{"compound": "Heusler Co2MnGa", "space_group": "Fm-3m", "method": "DFT-PBEsol", "lattice parameter a [Å]": 5.629, "mass per unit volume [g/cm^3]": 9.033, "mean nearest-neighbour distance [Å]": 2.437, "minimum nearest-neighbour distance [Å]": 2.437, "measured": "a = 5.764 Å (X-ray diffraction)"}
{"compound": "Ga2TeSe", "space_group": "P-6m2, no. 187", "system": "As incorporated on the Se sublattice (As_Se), 25% As substitution", "method": "PBE+D3(BJ)", "lattice parameter a [Å]": 3.949, "lattice parameter c [Å]": 15.89, "average distance from the dopant site to its 3 nearest neighbors [Å]": 2.469, "atomic volume change ΔΩ/Ω0 [%]": -1.444}
{"compound": "Al3In", "space_group": "R-3m, no. 166", "system": "with -1.5% equibiaxial strain applied parallel to (111)", "method": "DFT-PBE", "lattice parameter a [Å]": 5.923, "lattice parameter c [Å]": 7.593}
{"compound": "HfZr4CN4", "space_group": "R3m, no. 160", "method": "DFT-PBEsol", "lattice parameter a [Å]": 3.232, "lattice parameter c [Å]": 39.50}